Simulation summary

Formula, Symmetry, System, Method, Remark, Mean atomic volume [Å³/atom], experiment
orthorhombic MgScNO, "Pmma, no. 51", -, vdW-DF3-opt2, -, 12.4, -
monoclinic Sr4Au2AsP, "P2/m, no. 10", -, PBEsol, -, 30.5, -
rhombohedral In3BNSb3, "R3m, no. 160", -, r²SCAN, -, 25.2, -
tetragonal Ta2Co, "I4/mcm, no. 140", -, EAM (force field), -, 15.7, volume = 15.49 Å³/atom (diffraction)
trigonal Hf3ZrB2S2, "P3m1, no. 156", -, r²SCAN, -, 16.0, -
tetragonal Cs2Sr2PBi, "P4mm, no. 99", -, r²SCAN, -, 44.6, -
rhombohedral Sc2S3, "R-3c, no. 167", +1.6% (11-20) biaxial strain, LDA, -, 20.3, -
cubic RhNiCu2, "Fm-3m, no. 225", -, mBEEF, -, 12.0, -
LaZnSi, Pmmm, -, PBEsol, -, 21.6, -
monoclinic FeC2N2Se2, "C2/m, no. 12", -, r²SCAN+rVV10, not the ground state, 18.1, -
monoclinic K4Au4SeS3, "Pm, no. 6", -, PET-MAD-S 1.6 (machine-learned potential), -, 31.8, -
cubic Ba3MgO, "Pm-3m, no. 221", -, HSE06, -, 35.1, -
orthorhombic ZrIrCu, "Cmcm, no. 63", at 15 GPa, SevenNet-0 (machine-learned potential), -, 15.3, -
tetragonal Cu8Al, "I4/mmm, no. 139", -, optPBE-vdW, -, 12.4, -
tetragonal Au4Si, "I-42m, no. 121", -, LDA, -, 17.2, -
CaLa2Se3, P-3m1, -, r²SCAN+SOC, -, 27.8, -
tetragonal Mg4RhAu, "P4/mmm, no. 123", -, HSE06, -, 17.8, -
rhombohedral Ca4N2ClI, "R-3m, no. 166", -, PBEsol, -, 20.3, -
orthorhombic BaIn2, "Imma, no. 74", -1.5% (001) biaxial strain, r²SCAN, -, 32.1, -
orthorhombic ScRhCuSi2, "F222, no. 22", -, PBEsol, -, 14.7, -
rhombohedral BaZrS3, "R-3c, no. 167", -, r²SCAN+D3(BJ)-ATM, -, 24.9, -
KAg3ZrSe4, P-43m, -, r²SCAN+D3(BJ)-ATM, -, 29.8, -
trigonal ZnHg2SeTe2, "P3m1, no. 156", -, PBE0, -, 31.1, -
Pd5Ag2Cu, I4/mmm, -, HSE12, -, 15.2, -